Task: estimate the vdW-DF-C09 result for Mn1 S3 Sb1 (R-3) (ε_biax = -2.4% in the (0001) plane, all other strains zero).
Answer: computed band gap 0.27 eV

Task: estimate the PBEsol result for Pt3Ni5Ge2Si2 (P3m1).
Answer: cell parameter a 3.932 Å, c 11.54 Å, ρ 11.61 g cm⁻³ and average nearest-neighbor distance 2.370 Å

Task: estimate the PBE0 result for Al2 Ga3 P5 (R3m) (in the unit cell of Ga3Al2As5).
Answer: computed lowest direct bandgap 2.403 eV

Task: estimate the PBE result for Ge11 Si1 (P3m1).
Answer: ρ 4.847 g cm⁻³, average nearest-neighbor distance 2.476 Å, cell parameter a 4.045 Å, c 20.00 Å and average nearest-neighbor distance at the 4-coordinate Si site 2.459 Å

Q: What does PET-OMat-S+D3(BJ) (machine-learned potential) give for K3HI2 (P4/mmm)?
A: The formation energy from the elements is -1.13 eV/atom.

Q: What does PBEsol give for Ag3 Co2 Cu11 (P3m1)?
A: The near-Fermi-level density of states (DOS, window half-width ≈ 0.4 eV) is 0.480 states/eV per atom, the spin polarisation in the vicinity of the Fermi level is -36.96 % and the largest local magnetic moment (spin contribution) is 1.642 μB.

Task: estimate the r²SCAN result for Al1 In1 O3 (R-3c) (remark: doubtful: it includes the strain energy of another functional's geometry).
Answer: formation energy from the elements -2.46 eV/atom

Task: estimate the PET-OMat-S (machine-learned potential) result for Si3As4 (P-43m) (on the lattice of Ge3As4).
Answer: compression modulus 38 GPa

Q: What does PBEsol+D3 give for CdZnS2 (P3m1)?
A: The compression modulus is 77 GPa.

Task: estimate the PBEsol result for Bi1 Pd1 (P6_3/mmc) (remark: doubtful).
Answer: average vF 7.943 10⁵ m/s

Q: What does MACE-MPA-0 (machine-learned potential) give for CdHgZn2S4 (Cm) (at 1.5 GPa)?
A: The mean atomic volume is 22.7 A^3/atom.

Q: What does HSE06 give for Ge1 Si4 Sn1 (P3m1) (uniaxial [1-100] strain of +0.75%) (remark: doubtful: the step to a band edge, which was taken from another method's bands, may not hold here)?
A: The computed band gap is 0.74 eV.

Task: estimate the BLYP result for As1 Ba1 P1 Pd2 (P4mm) (shear strain of +3% between the [001] and [100] directions).
Answer: computed band gap 0.00 eV

Q: What does PBE give for CaCdZnSb2 (P3m1) (+2% biaxial strain in the (0001) plane, other dimensions held)?
A: The near-Fermi-level density of states (DOS, window half-width ≈ 0.2 eV) is 0.052 states/eV per atom, the strain energy is 6.622 meV per atom and the mean in-plane normal stress in the tension-positive convention is 1.881 GPa.

Task: estimate the r²SCAN result for Hf1 O4 Si1 (Imm2) (pressure: 7.5 GPa).
Answer: mean atomic volume 17.4 A^3/atom
When Hf1 O4 Si1 (I41/amd) at ambient pressure is measured, the volume is 10.73 Å³/atom (diffraction).

Q: What does GW (G₀W₀@PBE) give for Ge3 Si5 (P3m1) (under biaxial strain of -3% in the (0001) plane)?
A: The computed band gap is 0.51 eV.